Computed values

With DFT (PBEsol), we obtain for Gd2SbO2 (I4/mmm) an atomic volume of 19.6 Å³/atom. Calculations on AuAgPt6 (P4/mmm) ((1+1) SL) with vdW-DF-cx yield an atomic volume of 15.6 Å³/atom. Calculations on In4AuAg (P4/mbm) ((2+2) SL) with DFT (PBEsol) yield an atomic volume of 21.7 Å³/atom. With DFT (PBEsol), we obtain for CuAg (Cmmm) an atomic volume of 14.1 Å³/atom. With PET-OMat-S (machine-learned potential), we obtain for NiCoSi2 (P21/m) ((4+4) SL) an atomic volume of 11.4 Å³/atom. With SOGGA, we obtain for Ca2CdZnSe4 (Pmm2) an atomic volume of 29.3 Å³/atom. Calculations on GaNb (I41/amd) with r2SCAN meta-GGA yield an atomic volume of 16.5 Å³/atom. Calculations on TaAsP (Cm) with PET-OMAD-S (machine-learned potential) yield an atomic volume of 16.6 Å³/atom. Calculations on roquesite (InCuS2) with SevenNet-0 (machine-learned potential) yield an atomic volume of 21.7 Å³/atom. Measurements on it find a volume of 21.04 Å³/atom (diffraction). With PET-MAD-S 1.6 (machine-learned potential), we obtain for MgAgCaSr (P-1) ((2+2) SL) (remark: doubtful: it relaxed to a cell whose proportions differ from the given one's by over 8%) an atomic volume of 32.8 Å³/atom. Calculations on ordered PbSbO2I0.5Cl0.5 (Amm2) with HSE06 hybrid DFT yield an atomic volume of 21.1 Å³/atom. With DFT (PBEsol), we obtain for Ni2Co2VTaSi6 (Pm) ((2+2) SL) an atomic volume of 13.4 Å³/atom. Calculations on MnCaO2 (Pmmm) ((3+3) SL) with DFT (PBEsol) yield an atomic volume of 12.1 Å³/atom. With DFT (PBEsol), we obtain for ordered Hf0.5Zr0.5Ge (P21/m) ((4+4) SL) an atomic volume of 18.1 Å³/atom. With DFT (PBEsol), we obtain for ordered Mg0.5Hg0.5S (I-42d) an atomic volume of 23.9 Å³/atom. Calculations on Ta4W2TiAl (P4/mmm) (2 + 2 superlattice) with r2SCAN+SOC yield an atomic volume of 17.0 Å³/atom.